DFT results

Compound; Symmetry; Case; Method; Remark; Result; measured
Mo2GaC MAX phase; P63/mmc; S substituting for C, 1 in 8; DFT-PBEsol; -; energy of substitution 1.13 eV; -
Mg4In5Ga; P4/mmm; -; DFT-PBEsol; -; average DOS within approximately ±0.2 eV of the Fermi level 0.384 states/eV per atom; -
SnO; P2₁2₁2₁; -; DFT-HSE06; -; "cell length a 5.027 angstrom; lattice parameter b 5.572 angstrom; length of lattice vector c 11.50 angstrom; ρ 5.558 g/cm^3; mean nearest-neighbor separation 2.090 angstrom; min. internuclear distance 2.086 angstrom"; SnO (P4/nmm): density = 6.45 g/cm³ (given as specific gravity)
HfSeH₂; R-3m; two-dimensional crystal, number of layers: 3; rVV10; -; electron effective mass 0.62 mₑ; -
TiNb₂Cu₁₂; I4/m; -; DFT-HSE06; doubtful: it includes the strain energy of another functional's geometry; ΔEf 0.12 eV atom⁻¹; -
(010)-oriented MgCu₂SiSe₃Te surface; Cm; slab thickness = 4.1 Å; HISS; -; E_vac − E_VBM 6.25 eV; -
AgNCO; R-3; P on the N site, 1 out of 6; HISS; doubtful: the cell isn't fully relaxed; "calculated largest energy gap near the Fermi level 2.696 eV; calculated energy gap between occupied and unoccupied states 2.696 eV"; -
OsOCl₂; Immm; two-dimensional crystal, number of layers: 2; rVV10; -; average DOS within approximately ±0.2 eV of the Fermi level 0.234 states/eV per atom; -
(110)-oriented ordered Zr₀.₅Ti₀.₅O₂ surface; I4₁md; slab thickness = 7.1 Å; DFT-HSE06; -; calculated band gap 4.32 eV; bulk Zr0.5Ti0.5O2 (alloy, Pbcn): band gap = 3.65 eV (diffuse reflectance at room temperature)
ordered In₀.₂₅Ga₀.₇₅Se₀.₇₅S₀.₂₅; -; Fe on the Ga site (next to 1 In, 1 S and 2 Se) in a sheet, 1 out of 12; r²SCAN+rVV10; doubtful: it includes the strain energy of another functional's geometry; energy of substitution 1.60 eV; -
(100)-oriented Sc₂Zn₂Sn surface; P4/mbm; slab thickness = 10.2 Å; DFT (LDA); -; average DOS within approximately ±0.2 eV of the Fermi level 0.748 states/eV per atom; -
Ti₅NbNi₆Ag₃; Cm; widely separated impurity pair; DFT-PBEsol; -; closest separation of the Nb atom pair 4.474 angstrom; -